Simulation summary

Compound & Symmetry & Case & Theory & Remark & ΔH$_{f}$ [eV/atom] & experiment \\
\hline
trigonal TiSiC$_{2}$ & P3m1, #156 & - & MACE-MPA-0+D3(BJ) (machine-learned potential) & - & -0.13 & - \\
cubic Al$_{4}$CdMgO$_{8}$ & F$\bar{4}$3m, #216 & - & rSCAN & doubtful: it includes the strain energy of another functional's geometry & -3.02 & - \\
trigonal HgSiNAs & P3m1, #156 & - & PET-OMAD-S (machine-learned potential) & - & 0.14 & - \\
Pt3Fe2Ni5 & P4/mmm & - & PBE & - & -0.03 & - \\
orthorhombic scandium orthotantalate & Pnc2, #30 & - & MACE-MPA-0 (machine-learned potential) & - & -3.35 & - \\
hexagonal LiNaS$_{2}$ & P6$_{3}$/mmc, #194 & - & SevenNet-l3i5+D3(BJ) (machine-learned potential) & - & -1.03 & - \\
monoclinic GaAlInP$_{3}$ & Cm, #8 & - & PET-MAD-S 1.6 (machine-learned potential) & - & -0.51 & - \\
cubic InV$_{2}$O$_{4}$ & Fd$\bar{3}$m, #227 & - & PBEsol & not the ground state; doubtful: it includes the strain energy of another functional's geometry & -1.97 & - \\
hexagonal Li$_{8}$GeO$_{6}$ & P6$_{3}$cm, #185 & - & PBEsol & - & -1.99 & - \\
In2GaAlO6 & R3 & - & PBEsol & - & -2.05 & - \\
tetragonal Ni$_{2}$PtCoFe$_{4}$ & P4/mmm, #123 & - & vdW-DF & doubtful: it includes the strain energy of another functional's geometry & -0.04 & - \\
orthorhombic In$_{2}$ClBr & Amm2, #38 & - & PBEsol & - & -0.78 & - \\
monoclinic In$_{3}$P$_{2}$As & Cm, #8 & - & PBEsol & - & -0.19 & - \\
h-BN-type magnesium monoxide & - & initially wurtzite & PBEsol & - & -2.70 & MgO (Fm-3m): formation enthalpy -601.7 kJ/mol (298 K, Kubaschewski thermochemical tables) \\
orthorhombic Al$_{3}$Cu$_{2}$Ni & Fmm2, #42 & - & SevenNet-l3i5 (machine-learned potential) & doubtful: it relaxed to a cell whose proportions differ from the given one's by over 8% & -0.21 & - \\
orthorhombic Au$_{3}$PdSr$_{2}$Ge$_{4}$ & Ibam, #72 & Ibam ordered phase, 50% dissimilar pairs & PET-OMat-S (machine-learned potential) & - & -0.55 & - \\
TaZrCN & P3m1 & - & PBEsol & - & -0.82 & - \\
triclinic V$_{4}$NiSr$_{5}$O$_{14}$ & P1, #1 & - & PBE+U & - & -2.75 & - \\
cubic BiPb$_{2}$InO$_{6}$ & Fm$\bar{3}$m, #225 & - & PBEsol & doubtful: it includes the strain energy of another functional's geometry & -1.05 & - \\
orthorhombic BiCu$_{3}$P$_{2}$Cl$_{2}$ & Fmm2, #42 & - & PBE+D3 & - & -0.15 & - \\
Zn2SSe & P-4m2 & - & MACE-MPA-0 (machine-learned potential) & - & -0.76 & - \\
tetragonal In$_{2}$Ba & P4/nmm, #129 & - & PBE & doubtful: it includes the strain energy of another functional's geometry & -0.45 & - \\
monoclinic AgMn$_{3}$V$_{4}$O$_{12}$ & C2/m, #12 & - & PBE+U & - & -2.15 & - \\
tetragonal ZnAuNiPd & P4$_{2}$22, #93 & - & PET-OMat-S (machine-learned potential) & - & -0.20 & - \\